Within a learned potential, on a structure that the potential relaxed and DFT didn't, Fe3Rh2Ga [Immm] is found to have a volume of the MLFF-optimized structure without DFT optimization of 12.82 Å³ per atom, an E_f (MLIP energy and geometry, not DFT-relaxed) of -0.305 eV atom⁻¹ and a machine-learned force field energy above the hull of competing phases (MLFF-optimised geometry, not optimised by DFT) of 42 meV/atom. Within an estimate of Ce³⁺'s light (PBEsol ΔSCF and a learned potential's force constants, scaled to measurement), Rb3GdMgHfO6 [P-6c2] is found to have a predicted energy of the 5d–4f luminescence of Ce³⁺ of 2.02 eV. Within DFT (PBEsol), Ta11TcGe24 [C222] is found to have a cell volume per atom of 15.7 Å³ per atom. Li13Zn4N7 [R3m] was studied in r2SCAN meta-GGA, where its shear modulus of elasticity equals 53 GPa and its E-modulus equals 129 GPa. The (0001) surface plane of In3Zr6N4 [P6_3/mmc] was studied in r2SCAN meta-GGA, where its vacuum work function equals 4.03 eV. GaAlSe3 [P31c] was studied in r2SCAN+rVV10, where its exfoliation energy (E_exf) equals 18.3 meV Å⁻². LiBa3AlSb2Se2 [P2/m] was studied in r2SCAN meta-GGA, where its net magnetization equals 0.00 μB per atom. Sc3Zr6C8 [P-31m] was studied in r2SCAN meta-GGA, where its volumetric mass density equals 5.44 g cm⁻³, its formation energy ΔEcp relative to the most competing phases equals 61 meV/atom, its atomization energy per atom equals 7.13 eV atom⁻¹ and its density of states at the Fermi level equals 0.13 per eV per atom. CaMg3Se4 [P-3m1] was studied in r2SCAN meta-GGA, where its volumetric mass density equals 4.08 g cm⁻³, its formation energy ΔEcp relative to the most competing phases equals 51 meV/atom and its atomization energy per atom equals 3.81 eV atom⁻¹. Within r2SCAN meta-GGA, K17CuC18O18N18 [C2] is found to have a STH binding energy of 1.71 eV and a STH level depth of 3.03 eV. Cd3ZnTe2Se2 [Pmn2_1] was studied in r2SCAN+rVV10, where its cell volume per atom equals 29.7 Å³ per atom. Within r2SCAN meta-GGA, Fe2Co3Al [P-3m1] is found to have a formation energy ΔEcp relative to the most competing phases of -1 meV/atom and a density of states at the Fermi level of 0.15 per eV per atom. Na2SiH6 [P4_2/mnm] was studied in r2SCAN meta-GGA, where its cell volume per atom equals 10.9 Å³ per atom. Within r2SCAN meta-GGA, the (010) surface plane of MoAlB MAB phase (remark: on (010), nearest to Al) is found to have an energy barrier for dissociating gaseous H2 on the surface (r²SCAN) of 0.24 eV, a transition-state (TS) energy for H2 splitting at the r2SCAN level of 0.24 eV and a dissociative chemisorption energy of H2 with fragments on neighbouring sites at the r²SCAN level of -1.22 eV. Within BEEF-vdW, on RPBE's structures, the (10-10) surface plane of eta-MgZn2 [P6_3/mmc] (slab: large) (remark: relaxed again to a volume 9% larger than its try's) is found to have an E_ads(Cl) from BEEF-vdW of -2.00 eV, a ΔE_OH* (BEEF-vdW) of -1.60 eV and a difference in adsorption energies (Cl minus OH) at the BEEF-vdW level of -0.40 eV. The (010) surface of LaIn7Ga16N24 [Pm] was studied in r2SCAN meta-GGA, where its specific surface energy equals 1.48 J/m2.